First-principles data

millerite (NiS) (R3m), +1% biaxial strain in the (0001) plane; DFT-PBEsol; mean atomic volume 13.4 A^3/atom [measured: unstrained NiS (R3m): volume 14.02 Å³/atom (diffraction)]
Cd₅Mg₃O₈ (P3m1); DFT-PBEsol; mean atomic volume 14.6 A^3/atom
O₈RhSbSr₄ (C2/m), uniaxially strained by +1.5% along [010]; PET-MAD-S 1.6 (machine-learned potential); mean atomic volume 14.4 A^3/atom
Cs₂CuNaO₂ (C2/m); DFT-PBEsol; mean atomic volume 29.6 A^3/atom
HfZrTiN3 (P3m1), +1.5% biaxial strain in the (0001) plane; DFT-PBEsol; mean atomic volume 11.0 A^3/atom
Al₂BLaO₆ (R32); SevenNet-l3i5 (machine-learned potential); mean atomic volume 10.0 A^3/atom
Au3Cu (Pm-3m), +1% biaxial strain in the (001) plane; DFT-PBE; mean atomic volume 16.6 A^3/atom [measured: unstrained Au3Cu (Pm-3m): volume 15.58 Å³/atom (diffraction)]
Al₂NiRh (P4/mmm), at p = 3 GPa; DFT-PBEsol; mean atomic volume 12.4 A^3/atom
GaAl3N4 (P-43m), -2% biaxial strain in the (001) plane; DFT-PBE; mean atomic volume 10.9 A^3/atom
brownmillerite Sr2In2O5 (Ima2), -3% uniaxial strain along [001]; DFT-PBE; mean atomic volume 15.9 A^3/atom [measured: unstrained Sr2In2O5 (Ima2): volume 15.46 Å³/atom (diffraction)]
BaO₆SrZr₂ (P4/mmm), uniaxially strained by +2.4% along [001]; MACE-MPA-0+D3(BJ) (machine-learned potential); mean atomic volume 15.1 A^3/atom
HgS₂Zn (P3m1); revPBE; mean atomic volume 24.7 A^3/atom
Al₄InSb₅ (R3m); PET-OMat-S (machine-learned potential); mean atomic volume 31.4 A^3/atom
NiSe (P4₂/mmc); DFT-r2SCAN; mean atomic volume 18.5 A^3/atom [measured: NiSe (P63/mmc): volume 15.55 Å³/atom (diffraction)]
CdSSeZn (P3m1); vdW-DF-cx; mean atomic volume 23.6 A^3/atom
CGeSi₂ (P3m1); DFT-PBEsol; mean atomic volume 15.2 A^3/atom